Simulation summary

DFT (r2SCAN) run on hexagonal Co₃Ge₂ (space group P6̄m2) (remark: doubtful) finished: shear modulus (Hill average) = 54.02 GPa, Young's modulus (Hill average) = 145.2 GPa, elastic constant C11 = 233.9 GPa, elastic constant C12 = 124.4 GPa, elastic constant C13 = 93.36 GPa, elastic constant C33 = 311.2 GPa
DFT (r2SCAN) run on orthorhombic Ge₇Si (space group Amm2), +2.25% [001]/[100] shear strain finished: energy relative to the unstrained cell = 2.343 meV/atom, shear stress = 1.543 GPa
WC run on NiAs-type molybdenum mononitride, +1.5% equibiaxial strain in (112̄0) finished: density of states within about 0.2 eV of the Fermi level = 0.502 states/eV per atom, mean Fermi velocity = 6.623 10⁵ m/s, energy relative to the unstrained cell = 11.14 meV/atom, mean in-plane stress, positive in tension = 11.29 GPa
DFT-PBE run on VSe2 (space group P-3m1) finished: net moment = 0.00 μB/atom
DFT-PBE run on orthorhombic yttrium niobate (space group Cmmm), under an applied pressure of 1.5 GPa finished: volume = 13.4 Å³/atom; vs lab value: YNbO4 (C2/c) at ambient pressure: volume 12.22 Å³/atom (diffraction)
RPBE run on orthorhombic Zn₂Pb₄Se₄TeS (space group Amm2) (remark: doubtful) finished: density of states within about 0.4 eV of the Fermi level = 0.065 states/eV per atom
DFT-PBEsol run on β-silicon nitride, starting from the P63/m structure finished: volume = 10.5 Å³/atom; vs lab value: volume 10.40 Å³/atom (295 K, diffraction)
DFT-PBE run on PbHfTe₂Se₂, freestanding sheet, cell parameters taken from HfSnTe₂Se₂ finished: mean distance to the nearest neighbour = 2.762 Å, height between the outermost atoms = 3.680 Å, mean distance from the Pb site to its 6 nearest neighbours = 3.069 Å
DFT-PBEsol run on orthorhombic KCsCl₂ (space group Cmcm), cell parameters taken from CsAgCl₂ finished: lowest optical phonon at the zone centre (negative if imaginary) = -26.37 cm⁻¹, mean electronic relative permittivity = 2.830, long-wavelength refractive index (mean over directions) = 1.682
MACE-MPA-0 (machine-learned potential) run on Ag2CuSn (space group P3m1) finished: energy of formation = 0.15 eV/atom
DFT-PBE run on tetragonal TaSiC₂ (space group P4̄m2) finished: volume = 12.5 Å³/atom
DFT-PBEsol run on tetragonal Cu₄TlSe₃ (space group P4/mmm), -3% [001] uniaxial strain finished: volume = 18.5 Å³/atom
PBE+D3 run on rhombohedral AlInO₃ (space group R3c), +4.5% equibiaxial strain in (112̄0) finished: energy relative to the unstrained cell = 36.26 meV/atom, mean in-plane stress, positive in tension = 11.67 GPa
DFT (r2SCAN) run on SnSi3O8 (space group Fmm2) finished: mean electron mass = 0.86 m_e
DFT-PBE run on rhombohedral Mn₂RhBa₃O₉ (space group R3m) (remark: doubtful: it includes the strain energy of another functional's geometry) finished: energy of formation = -2.07 eV/atom
SCAN run on tetragonal tin(IV) fluoride (space group I4/mmm), -1.6% equibiaxial strain in (001) finished: hole mass (harmonic mean over directions) = 2.921 m_e
DFT-PBEsol run on hexagonal dinickel germanide (space group P6₃/mmc) finished: volume = 11.4 Å³/atom
GW (G0W0@PBE) run on trigonal Al₂InP₂As (space group P3m1) finished: theoretical band gap = 1.93 eV
MACE-MPA-0 (machine-learned potential) run on tetragonal SnZnLi₂S₄ (space group I4̄2m) finished: energy of formation = -0.90 eV/atom
DFT-PBE run on rhombohedral InScN₂ (space group R3̄m) (remark: without LO-TO splitting) finished: top optical phonon = 564 cm-1
DFT-PBE run on TiCoCuSb (space group I41/amd) finished: net moment = 0.27 μB/atom
DFT-PBEsol run on AlB2-type thorium disilicide finished: energy of formation = -0.68 eV/atom; vs lab value: formation enthalpy -174.1 kJ/mol (hexagonal, 298 K)
DFT-PBEsol run on orthorhombic InBPSb (space group Pmm2) finished: lowest optical phonon at the zone centre (negative if imaginary) = 53.97 cm⁻¹
PET-OMAD-S (machine-learned potential) run on tetragonal Rh₂LaAs₂ (space group P4/nmm) finished: volume = 18.3 Å³/atom